{"formula": "Fe6GaSn", "sg": "#123", "xc": "DFT (PBEsol)", "lattice constant a [Å]": 3.701, "lattice constant c [Å]": 7.229, "density [g/cm³]": 8.779, "mean distance to the nearest neighbour [Å]": 2.549, "shortest distance from Sn to its first shell of neighbours [Å]": 2.617, "longest distance from Sn to its first shell of neighbours [Å]": 2.649}
{"formula": "WMoO6", "case": "sheet, +2.4% uniaxial strain along a shortest lattice vector", "xc": "PW91", "remark": "doubtful", "electron affinity [eV]": 7.1}
{"formula": "ScAlN2", "sg": "#156", "xc": "DFT (PBE)", "formation energy [eV/atom]": -1.5}
{"formula": "CsMgBi", "sg": "#129", "xc": "PBE0", "theoretical smallest direct gap [eV]": 1.732}
{"formula": "Mg2PrCu9", "sg": "#194", "xc": "r2SCAN+D3(BJ)", "largest spin moment on one atom [μB]": 0.442}
{"formula": "MgSiN2", "sg": "#156", "xc": "DFT (PBE)", "bulk modulus [GPa]": 150, "measured": "MgSiN2 (Pna21): bulk modulus 184 GPa (powder)"}
{"formula": "zinc-blende BN", "xc": "PET-MAD-S 1.6 (machine-learned potential)", "bulk modulus [GPa]": 363, "measured": "bulk modulus 395 GPa (zinc blende, single crystal, 295 K, x-ray diffraction in diamond anvil cell)"}
{"formula": "K3NaCr2O8", "sg": "P-3m1", "xc": "DFT (PBE)", "remark": "doubtful", "electron effective mass [m_e]": 5.18}
{"formula": "HfWO5", "sg": "#107", "case": "at a pressure of 20 GPa", "xc": "DFT (PBE)", "theoretical band gap [eV]": 1.4}
{"formula": "MgZn5O6", "sg": "#156", "case": "ε_biax = -1% in the (0001) plane", "xc": "rigid-ion Morse (force field)", "energy relative to the unstrained cell [meV/atom]": 1.354, "mean in-plane stress, positive in tension [GPa]": -1.893}
{"formula": "Pb2SeTe", "sg": "P4mm", "xc": "GLLB-SC", "theoretical band gap [eV]": 1.0, "measured": "PbSe0.5Te0.5 (alloy, Fm-3m): band gap 0.3 eV (300 K, optical gap)"}
{"formula": "PdNi3", "sg": "Fm-3m", "case": "at 12 GPa", "xc": "DFT (PBEsol)", "lattice constant a [Å]": 5.619, "density [g/cm³]": 10.58, "mean distance to the nearest neighbour [Å]": 2.433, "shortest distance from Ni to its first shell of neighbours [Å]": 2.433, "longest distance from Ni to its first shell of neighbours [Å]": 2.433, "change in volume [%]": -5.093}
{"formula": "WMo", "sg": "#12", "case": "+0.5% [010] uniaxial strain", "xc": "DFT (PBEsol)", "volume [Å³/atom]": 16}
{"formula": "TaCrN2", "sg": "#156", "xc": "DFT (PBE)", "density [g/cm³]": 9.168, "mean distance to the nearest neighbour [Å]": 1.930, "lattice constant a [Å]": 3.149, "lattice constant c [Å]": 5.502, "mean distance from the Cr site to its 4 nearest neighbours [Å]": 1.891}
{"formula": "TaP", "sg": "I41md", "case": "+3.38% shear strain between [100] and [001]", "xc": "PET-OMAD-S (machine-learned potential)", "remark": "without LO-TO splitting", "highest zone-center phonon [cm-1]": 401, "measured": "unstrained TaP (non-centrosymmetric body-centred tetragonal (NbAs type), I41md): highest zone-centre phonon 410.9 cm⁻¹ (single crystal, 300 K, polarized micro-Raman)"}
{"formula": "HfZrS4", "case": "nanosheet, both in-plane lattice constants changed by +3%", "xc": "DFT (PBE)", "ionization potential [eV]": 6.8}
{"formula": "InP", "case": "+1.6% [001] uniaxial strain", "xc": "DFT (PBEsol)", "volume [Å³/atom]": 26, "measured": "unstrained InP (F-43m): volume 25.03 Å³/atom (diffraction)"}
{"formula": "Li2TaNbO6", "sg": "#5", "case": "+1% [010] uniaxial strain", "xc": "WC", "energy relative to the unstrained cell [meV/atom]": 0.602, "uniaxial stress, positive in tension [GPa]": 1.647}
{"formula": "ZnWO4", "case": "nanosheet", "xc": "HSE06 hybrid DFT", "electron affinity [eV]": 3.7}
{"formula": "LiPb2O6I", "sg": "Fm-3m", "xc": "MACE-MPA-0 (machine-learned potential)", "volume [Å³/atom]": 13}
{"formula": "Mg4ZrSiO8", "sg": "#12", "xc": "DFT (PBEsol)", "volume [Å³/atom]": 11}
{"formula": "α-CdSO4", "sg": "#31", "case": "ε_biax = +1.5% in the (001) plane", "xc": "PET-OMAD-S (machine-learned potential)", "lowest optical phonon at the zone centre (negative if imaginary) [cm⁻¹]": 63.59}
{"formula": "SbB2N3", "sg": "R32", "case": "on the lattice of AlB2N3", "xc": "r2SCAN meta-GGA", "density of states within about 0.4 eV of the Fermi level [states/eV per atom]": 0.056}
{"formula": "NaYAsBr", "sg": "R3m", "case": "-2% biaxial strain in the (0001) plane", "xc": "DFT (PBE)", "volume [Å³/atom]": 27}